Calculated properties

According to DFT (LDA), tetragonal ordered Ga0.5Al0.5Sb (P-4m2) has an atomic volume of 28.0 Å^3/atom.
At the DFT-r2SCAN level, cubic CaMg3O4 (Pm-3m) shows an atomic volume of 10.6 Å^3/atom.
At the DFT-PBEsol level, δ-TiH2 shows an atomic volume of 7.0 Å^3/atom. Experimentally, it has a volume of 7.42 Å³/atom (diffraction).
At the DFT-PBEsol level, cubic Sc4Se3N (Pm-3m) shows an atomic volume of 17.6 Å^3/atom.
At the optB88-vdW level, cubic Cs2NaSbCl6 shows an atomic volume of 31.6 Å^3/atom.
At the DFT-PBEsol level, AlH3 (R-3c) (at 6 GPa) shows an atomic volume of 7.1 Å^3/atom. Measurements on AlH3 (Pnnm) at ambient pressure find a volume of 9.52 Å³/atom (293 K, diffraction).
At the DFT (LDA) level, fluorite-type LaH2 (at 5 GPa) shows an atomic volume of 13.4 Å^3/atom. In the lab, LaH2 (Fm-3m) at ambient pressure shows a volume of 15.17 Å³/atom (diffraction).
At the DFT (LDA) level, rock-salt ScBi (Fm-3m) shows an atomic volume of 25.3 Å^3/atom.
At the bond-order (force field) level, CdTe (+1% biaxial strain in the (001) plane) shows an atomic volume of 34.4 Å^3/atom. Experiment gives unstrained CdTe (F-43m) a volume of 34.01 Å³/atom (diffraction).
At the DFT-PBEsol level, tetragonal PbTiO3 (P4mm) shows an atomic volume of 12.7 Å^3/atom. Experimentally, it has a volume of 12.62 Å³/atom (298 K, diffraction).
According to MACE-MPA-0 (machine-learned potential), antifluorite Na2S (Fm-3m) has an atomic volume of 23.7 Å^3/atom. Experimentally, Na2S (Fm-3m) has a volume of 23.39 Å³/atom (diffraction).
According to PET-OMAD-S (machine-learned potential), trigonal ordered In0.5Al0.5P (P3m1) has an atomic volume of 22.8 Å^3/atom.
At the DFT-PBEsol level, CuPt-type In0.5Ga0.5P shows an atomic volume of 22.7 Å^3/atom.
At the DFT-PBEsol level, Mg2Cd (Fm-3m) shows an atomic volume of 24.7 Å^3/atom.
According to PET-MAD-S 1.6 (machine-learned potential), 3R-CaSi2 (R-3m) (at 4 GPa) has an atomic volume of 21.2 Å^3/atom. Experiment gives CaSi2 (P-3m1) at ambient pressure a volume of 22.25 Å³/atom (diffraction).
At the DFT (LDA) level, AlN (-0.75% biaxial strain in the (0001) plane) shows an atomic volume of 10.2 Å^3/atom. Measurements on unstrained AlN (P63mc) find a volume of 10.43 Å³/atom (diffraction).
According to PBE+D3(BJ), cubic ordered Na0.75Li0.25Br (Pm-3m) has an atomic volume of 24.5 Å^3/atom.
According to PBEsol+D3(BJ), cubic HgTe (F-43m) has an atomic volume of 33.2 Å^3/atom. Experiment gives HgTe (F-43m) a volume of 34.01 Å³/atom (diffraction).
According to PBE+rVV10L, A15 Nb3Ga has an atomic volume of 17.2 Å^3/atom. In the lab, it shows a volume of 17.21 Å³/atom (diffraction).
At the SevenNet-0 (machine-learned potential) level, trigonal RhRu (P3m1) shows an atomic volume of 14.3 Å^3/atom.
At the DFT-PBE level, hexagonal TiMoN2 (P-6m2) shows an atomic volume of 9.9 Å^3/atom.
At the DFT-PBE level, B1 NaI (at 1.5 GPa) shows an atomic volume of 32.2 Å^3/atom. Measurements on NaI (Fm-3m) at ambient pressure find a volume of 33.90 Å³/atom (diffraction).
At the MS2 level, zinc-blende AlAs (F-43m) (-2% biaxial strain in the (111) plane) shows an atomic volume of 22.3 Å^3/atom. Experimentally, unstrained AlAs (F-43m) has a volume of 22.67 Å³/atom (diffraction).
According to DFT (LDA), hexagonal Rh3Ni (P-6m2) has an atomic volume of 12.6 Å^3/atom.